Benchmark for Tl3CuNb2Se12 (P21/c)

### Volume
| source | value | notes |
|---|---|---|
| lab | 26.09 Å³/atom | 175 K, diffraction |
| r2SCAN-L | 27.89 Å³/atom | calculated |
| vdW-DF3-opt2 | 26.22 Å³/atom | calculated |
| LDA | 24.46 Å³/atom | calculated |
| r2SCANh | 27.83 Å³/atom | calculated |
| optB86b-vdW | 26.39 Å³/atom | calculated |
| SCAN | 27.29 Å³/atom | calculated |
| revTPSS | 26.82 Å³/atom | calculated |
| r²SCAN | 27.73 Å³/atom | calculated |
| vdW-DF2 | 30.81 Å³/atom | calculated |
| GGA-PBEsol | 25.75 Å³/atom | calculated |
| r2SCAN+D4 | 27.33 Å³/atom | calculated |
| PBE0 | 28.79 Å³/atom | calculated |
| MS2 | 26.98 Å³/atom | calculated |
| vdW-DF-cx | 25.73 Å³/atom | calculated |